Simulation summary

anhydrite (CaSO4) (space group Cmcm) by G0W0 with the Bethe-Salpeter equation (from r2SCAN) -> energy of the lowest-lying direct excitonic state at the G₀W₀+BSE level 9.01 eV, calculated binding energy of the exciton associated with the optical gap 1.22 eV
Fe$_2$Li$_5$O$_7$ (space group C2/c, #15) by r2SCAN+U -> calculated direct band gap 0.60 eV
Mn$_2$La$_2$I (space group P4/mbm, #127) by DFT (PBE) -> formation energy from the elements 0.06 eV per atom
Mn$_3$Cl$_5$F (space group P$\bar{1}$, #2) by r2SCAN+U+rVV10 -> formation energy from the elements -1.80 eV per atom
LaTl$_2$CsF$_6$ (space group P$\bar{3}$m1, #164) by HSE06 hybrid DFT -> calculated direct band gap 5.44 eV, theoretical density 6.01 g/cm³, energy above the convex hull of competing phases 47 meV per atom
NaB$_2$F$_7$ (space group Cc, #9) by DFT (PBE) -> calculated direct band gap 7.90 eV
WTlCsO$_4$ (space group P3m1, #156) by HSEsol -> calculated direct band gap 4.58 eV, calculated electronic band gap E$_g$ with SOC included 4.24 eV, theoretical density 6.50 g/cm³, energy above the convex hull of competing phases -1 meV per atom
FeK$_2$I$_4$ (space group P2$_1$/m, #11) by r2SCAN+rVV10 -> maximum local magnetic moment 3.43 Bohr magnetons, net magnetization 0.00 T, magnetic energy difference ΔE = E$_{other}$ − E$_{FM}$ (lowest-energy other order) -3 meV per magnetic atom
Na3V3O8 (space group P-3m1) by a test of r2SCAN+U's magnetic order (no splitting calculated) -> average altermagnetic splitting ⟨ΔE⟩ from HSE06 0.000 eV
BeKSbF$_6$ (space group P2$_1$, #4) by r2SCAN meta-GGA -> calculated VBM–CBM gap 5.81 eV
NaAsS$_2$ (space group P2$_1$/c, #14) by a fit to the RPA's screening (on r2SCAN's bands) -> inverse screening length μ 1.17 Å⁻¹
SrCoO3 (space group P63/mmc) by r2SCAN+U (remark: the magnetic order is undecided) -> maximum local magnetic moment 0.96 Bohr magnetons, net magnetization 0.20 T, magnetic energy difference ΔE = E$_{other}$ − E$_{FM}$ (lowest-energy other order) 0.0 meV per magnetic atom; vs measured: SrCoO3 (Pm-3m): net moment 0.5 μB/atom (on a bulk sample); SrCoO3 (cubic perovskite, Pm-3m): ordered moment 2.5 μB (single crystal, for Co, high-pressure synthesis)